Computed values

Ba1 O6 Sb1 Sr1 V1 (space group Pm)
functional: revPBE
volume: 18 Å³ per atom

Li2 Nb1 O6 Ta1 (space group R-3)
functional: MACE-MPA-0+D3(BJ) (machine-learned potential)
volume: 11 Å³ per atom

Al1 Cl3 (space group C2/m)
functional: vdW-DF-cx
volume: 22 Å³ per atom
experimental value: volume = 22.09 Å³/atom (diffraction)

Ag1 Br2 Cu1 (space group R3m)
functional: GGA-PBE
volume: 27 Å³ per atom

O12 Si3 Ti1 Zr2 (space group P2)
functional: LDA
volume: 15 Å³ per atom

In1 N6 Sc5 (space group C2/m)
functional: GGA-PBEsol
volume: 11 Å³ per atom

Ge2 S1 Te1 (space group Cm)
functional: LDA
volume: 22 Å³ per atom

Te (space group C2)
functional: GGA-PBE
volume: 35 Å³ per atom
experimental value: Te (P3121): volume = 33.94 Å³/atom (diffraction)

As1 Eu3 P5 Zn6 (space group P31m)
functional: MACE-MPA-0 (machine-learned potential)
volume: 20 Å³ per atom

Al1 In1 O3 (space group R3c)
functional: MACE-MPA-0 (machine-learned potential)
volume: 11 Å³ per atom

Al4 As1 Sb3 (space group P-43m)
functional: GGA-PBEsol
volume: 28 Å³ per atom

ZrGeSb (space group P4/nmm)
functional: GGA-PBEsol
volume: 21 Å³ per atom

Fe1 P1 Te3 (space group R-3)
functional: rev-vdW-DF2
volume: 23 Å³ per atom

Si4 Ti1 V1 (space group F222)
functional: PET-OMAD-S (machine-learned potential)
volume: 13 Å³ per atom

Pt2BiSn (space group P-6m2)
functional: AM05
volume: 21 Å³ per atom

beta-cristobalite SiO2 (space group I-42d)
functional: rigid-ion Morse (force field)
remark: doubtful
volume: 17 Å³ per atom
experimental value: SiO2 (P3221): volume = 13.03 Å³/atom (diffraction)